| Crystal | Space group | System | Functional | Theoretical Eg^dir [eV] | experiment |
|---|---|---|---|---|---|
| SrMgSnSe4 | Fdd2 | using the r2SCAN-rVV10 relaxed structure | G0W0 from r2SCAN | 3.43 | - |
| carlinite (thallous sulfide) | - | using the r2SCAN-rVV10 relaxed structure | G0W0 from HSE06 | 1.76 | band gap = 1.12 eV (anti-CdI2-type superstructure, optical absorption) |